Calculations on monoclinic chromium selenide bromide in #12 (ferromagnetic alignment) with LDA+U yield a largest on-site spin moment of 3.144 μB. Calculations on Sr2CoGa2O6 in C2/m with HSE yield a largest on-site spin moment of 2.730 μB. Calculations on β-oxygen ((0001) in-plane biaxial strain of -1%) with HSEsol yield a largest on-site spin moment of 0.830 μB. Calculations on rhombohedral F6FePd in #148 with HSE yield a largest on-site spin moment of 4.305 μB. Calculations on cubic nickel(II) orthosilicate in #227 (uniaxial [111] strain of -0.5%) with r2SCANh yield a largest on-site spin moment of 1.705 μB. As measured, unstrained Ni2SiO4 (Pnma) has an ordered moment of 2.03 μB (for Ni, 2 K, neutron powder diffraction). With GGA-PBEsol, we obtain for triclinic AuBr3FeI in #1 a largest on-site spin moment of 3.515 μB. With HSE, we obtain for cubic double perovskite CrNbO6Sr2 (AFM stacking of FM (001) layers) a largest on-site spin moment of 2.784 μB. With HSE, we obtain for rhombohedral H6MnTi in #166 a largest on-site spin moment of 3.433 μB. With r²SCAN, we obtain for cubic elemental iron in #225 (+1.5% uniaxial deformation along [111], cell otherwise fixed) (remark: doubtful) a largest on-site spin moment of 2.952 μB, a strain energy of 2.290 meV per atom and a uniaxial stress (+ tensile, − compressive) of 3.937 GPa. When unstrained Fe (γ, Fm-3m) is measured, the ordered moment is 0.7 μB (for Fe, neutron diffraction). Calculations on rhombohedral AlCr3Mn2S8 in #166 with HISS yield a largest on-site spin moment of 4.483 μB. Calculations on monoclinic Cu2NiO2 in #15 (AFM ↑↓↑↓) with PBEsol+SOC yield a largest on-site spin moment of 1.272 μB, a maximum absolute m_orb over all atomic sites of 0.146 μB and a total energy relative to the ferromagnetically initialised calculation of 43.63 meV per Ni atom. With HSE, we obtain for orthorhombic B4UW in #65 (+3% biaxial strain parallel to (001), zero out-of-plane strain) (remark: doubtful) a largest on-site spin moment of 1.746 μB, a strain energy of 35.59 meV per atom and a half-trace of the in-plane stress tensor (compression negative) of 16.78 GPa. With HISS, we obtain for Cd2FeHgTe4 in Pmm2 (+0.75% uniaxial strain along [010]) a largest on-site spin moment of 3.690 μB, a strain energy of 0.283 meV per atom and a uniaxial stress (+ tensile, − compressive) of 0.355 GPa. With LDA, we obtain for tetragonal F5FeRb2 in #123 (uniaxial [001] strain of +3%) a largest on-site spin moment of 4.028 μB. Measurements on unstrained F5FeRb2 (Pnma) find an ordered moment of 3.4 μB (for Fe, extrapolated to low temperature, non-collinear, neutron diffraction). Calculations on monoclinic CrCuS3Sr in #11 (AFM ↑↑↓↓) with vdW-DF2 yield a largest on-site spin moment of 2.818 μB and a ΔE relative to the FM-initialised state of 22.23 meV per Cr atom. Calculations on monoclinic Co3CsF9Rb2 in #5 with PBE+U yield a largest on-site spin moment of 2.800 μB. Calculations on FeNbGe2 in Pmmn (spins up-up-down-down) with rev-vdW-DF2 yield a largest on-site spin moment of 2.127 μB and an energy difference E − E(ferromagnetic start) of 120.6 meV per Fe atom. With HSE, we obtain for hexagonal vanadium(IV) telluride in #187 a largest on-site spin moment of 1.486 μB. With r2SCAN+D3(BJ), we obtain for C12H8Br2CuN4 in P-1 a largest on-site spin moment of 0.567 μB. Calculations on WCo in Pm-3m with r²SCAN (remark: not the ground state) yield a largest on-site spin moment of 1.805 μB. Calculations on fluorite-type americium(IV) oxide with PBEsol+SOC yield a largest on-site spin moment of 4.847 μB and a maximum absolute m_orb over all atomic sites of 1.617 μB. With HSE, we obtain for Cu3GeO4 in I-42m a largest on-site spin moment of 0.628 μB. Calculations on cubic Ba2IrO6Zn in #225 with SCAN+rVV10 yield a largest on-site spin moment of 1.497 μB. Calculations on cubic BaO6PbRuSr in #216 with HSE12s (remark: not the ground state) yield a largest on-site spin moment of 2.438 μB.